Simulation summary

crystal & space group & system & theory & result & experimental value \\
\hline
LaNiCu$_{4}$ & No. 187 & - & r²SCAN & density 8.29 g/cm³; energy above competing phases -3 meV/atom; cohesive energy 4.20 eV/atom; states at Fermi level 0.47 per eV per atom & - \\
TaNBr$_{2}$ & No. 44 & - & r²SCAN+rVV10 & formation energy -0.73 eV/atom & - \\
Hf$_{5}$NiSb$_{2}$ & No. 140 & - & r²SCAN & formation energy -0.50 eV/atom & - \\
H|Si3|Cl at −2% strain with 19.5×10¹² electrons per cm² & - & - & VASP (PBE, rigid bands) & Stark shift of the gap -46 meV & - \\
Li$_{2}$ThTe$_{3}$ & No. 12 & - & r²SCAN+rVV10 & density 5.30 g/cm³; energy above competing phases 58 meV/atom; cohesive energy 4.09 eV/atom & - \\
GaAs containing 30% AlAs, grown at 900 °C at an anion share of 0.6 and doped with beryllium (10^19.8 cm⁻³) and tellurium (10^19.45 cm⁻³) & - & - & VASP (PBEsol with hybrid band edges) & log10 of the holes per cm³ 19.38; log10 of the solubility per cm³ 20.21; supersaturation -0.155 eV & - \\
rock-salt MgSe & - & - & the study of doping limits (r²SCAN+rVV10, against HSE06's band edges) & p-type doping limit above the valence-band top -0.27 eV; n-type doping limit below the conduction-band bottom -0.35 eV & - \\
BaCu$_{5}$S$_{4}$ & No. 119 & element: Cu, temperature: 600, vacancies: 0 & PET-MAD corrected by r²SCAN, by classical dynamics & activation energy of Cu's diffusion in the perfect crystal, in dynamics under a potential corrected by DFT 0.23 eV & - \\
SnS, doped with 10^18.8 cm⁻³ Na and 10^18.8 cm⁻³ Cl, grown at 375 °C with anion share 1 & - & - & VASP (PBEsol with hybrid band edges) & log10 of the holes per cm³ 18.74; log10 of the compensating charge per cm³ 18.59; log10 of the solubility per cm³ 15.97; supersaturation 0.175 eV & - \\
CaYPt2 & Fm-3m & - & r²SCAN & formation energy -1.13 eV/atom & - \\
CdI2-type TiTe$_{2}$ & - & - & r²SCAN+D4 & volume 27.7 Å³/atom & volume 26.76 Å³/atom (diffraction) \\
RbNaAl$_{2}$SnSi(001) & No. 129 & - & r²SCAN & surface energy 0.06 J/m2 & - \\
Si(001) slab with 1 extra P, 2 extra H and 2 missing Si (model 451755) & - & - & r²SCAN & energy from the start -0.40 eV & - \\
YCl$_{3}$(010) & No. 63 & - & r²SCAN+D4 & surface energy 0.10 J/m2 & - \\
LaZr$_{2}$W$_{3}$Os$_{3}$ & No. 164 & - & r²SCAN & formation energy -0.13 eV/atom & - \\
BaBr$_{2}$·2H$_{2}$O & No. 107 & - & r²SCAN & formation energy -1.53 eV/atom & BaBr2(H2O)2 (monoclinic, C2/c): formation enthalpy -1365 kJ/mol (298 K) \\
Li3La2P3 & R-3m & - & r²SCAN & density 3.98 g/cm³; energy above competing phases 0 meV/atom; cohesive energy 4.17 eV/atom & - \\
TlZrTe$_{2}$ & No. 156 & - & r²SCAN+rVV10 & computed band gap 0.00 eV & - \\
SiO2: α-quartz with 1 O and 1 P added, and 1 Si removed, in charge state +1, structure 9fc847 & - & - & our DFT code (PBEsol) & energy from the start -2.16 eV & - \\
Mg$_{4}$Ga$_{3}$B$_{6}$(0001) & No. 166 & another termination & r²SCAN & surface energy 0.93 J/m2 & - \\
Th$_{2}$SbN$_{2}$(101) & No. 139 & - & r²SCAN & work function 3.99 eV & - \\
KLiMoO$_{4}$ & No. 9 & - & r²SCAN & formation energy -2.30 eV/atom & - \\
Ru: the Ru(0001) surface with 2 C and 2 O added, structure e8f01d & - & - & our DFT code (PBEsol) & energy from the start -0.76 eV & - \\
Fe3GeTe2 & P63/mmc & - & r²SCAN+rVV10 & formation energy -0.08 eV/atom & - \\